First-principles data

We ran PET-OMat-S (machine-learned potential) on ZrTi2B6 (R-3m) and found that its formation energy is -0.98 eV/atom. We ran r2SCAN on CdAu2Sn (Pm) (on the lattice of MgAu2Sn) and found that its density of states within about 0.2 eV of the Fermi level is 0.302 states/eV per atom, its mean Fermi velocity is 9.721 10⁵ m/s, its Drude plasma energy (mean over directions) is 7.147 eV and its resistivity times mean free path, ρλ (mean over directions) is 11.18 10⁻¹⁶ Ω m². When Co8N (Fm-3m) (+4.5% shear strain between [001] and [110]) is calculated with PBEsol+SOC, the net magnetic moment is 1.26 μB/atom. We ran MACE-MPA-0 (machine-learned potential) on Zn5Ag (P4/mmm) and found that its volume is 15.4 Å³/atom. When Zr2Cu3In2 (R-3m) (on the lattice of Zr2Ir3In2) is calculated with LDA, the density of states within about 0.2 eV of the Fermi level is 0.679 states/eV per atom. We ran HSE12s on VInSbF6 (P3) (-1% biaxial strain in the (0001) plane) and found that its net magnetic moment is 0.33 μB/atom. We ran PBEsol+D3 on trigonal Se (P3121) (at 2 GPa) and found that its computed band gap is 0.47 eV. As measured, Se (trigonal, P3121) at ambient pressure has a band gap of 1.87 eV. When chalcopyrite CuBSe2 is calculated with PBEsol, the volume is 16.5 Å³/atom. When Pd2CuSn (I4/mmm) (-3% biaxial strain in the (010) plane) is calculated with r²SCAN+SOC, the volume is 15.2 Å³/atom. We ran PBEsol+DMFT on ordered TiSe1.5Te0.5 (P-6m2) and found that its largest lasting moment of a d shell in the paramagnet is 0.114 μB, its largest instantaneous moment of a d shell is 1.569 μB and its mass enhancement of the quasiparticles is 1.116. We ran r2SCAN on Mn5Al (P4/mmm) (remark: doubtful) and found that its net magnetic moment is 1.33 μB/atom. We ran PBEsol on Ti5Te (Cmmm) (at 8 GPa) and found that its lowest optical phonon at the zone centre (negative if imaginary) is -81.81 cm⁻¹. We ran PBEsol on BaAuSn (P-6m2) (remark: doubtful: it relaxed to a cell whose proportions differ from the given one's by over 8%) and found that its volume is 29.5 Å³/atom. When HfAg5 (P4/mmm) is calculated with r²SCAN+SOC, the density of states within about 0.2 eV of the Fermi level is 0.523 states/eV per atom. When GeS2 (I-42d) (-2.4% uniaxial strain along [110]) is calculated with r2SCAN, the volume is 23.8 Å³/atom. Experiment gives unstrained GeS2 (I-42d) a volume of 22.88 Å³/atom (diffraction). When YScGaN3 (P3m1) (+1.5% uniaxial strain along [1-100]) is calculated with TASK, the computed smallest direct gap is 2.666 eV. When Fe2Co (P-3m1) (-1.5% biaxial strain in the (0001) plane) is calculated with r2SCAN, the lattice constant a is 3.949 Å, the lattice constant c is 4.968 Å, the density is 8.447 g/cm³, the mean distance to the nearest neighbour is 2.425 Å, the shortest distance from Fe to its first shell of neighbours is 2.425 Å and the longest distance from Fe to its first shell of neighbours is 2.487 Å. We ran MS0 on Ti4MoCo3 (P4/mmm) and found that its density of states within about 0.2 eV of the Fermi level is 0.948 states/eV per atom. When Ba3MgO (Pm-3m) (+2% biaxial strain in the (001) plane) is calculated with SevenNet-0 (machine-learned potential), the lowest optical phonon at the zone centre (negative if imaginary) is 50.19 cm⁻¹. When LiYCl4 (C2/m) is calculated with r²SCAN+D3(BJ), the computed smallest direct gap is 4.298 eV. When Heusler MnIr2Ga is calculated with r2SCAN, the volume is 13.8 Å³/atom. We ran PET-MAD-S 1.6 (machine-learned potential) on Rh4PtAl5 (P4/mmm) and found that its elastic constant C44 is 110.2 GPa, its Poisson's ratio (Hill average) is 0.299, its longitudinal speed of sound in a polycrystal is 5.536 km/s, its transverse speed of sound in a polycrystal is 2.964 km/s and its elastic Debye temperature is 414.0 K. We ran PBEsol on SrO4 (C2/c) and found that its lowest optical phonon at the zone centre (negative if imaginary) is 67.04 cm⁻¹. We ran mBEEF on Ca2YS3 (P-3m1) (+3% uniaxial strain along [0001]) and found that its volume is 23.0 Å³/atom.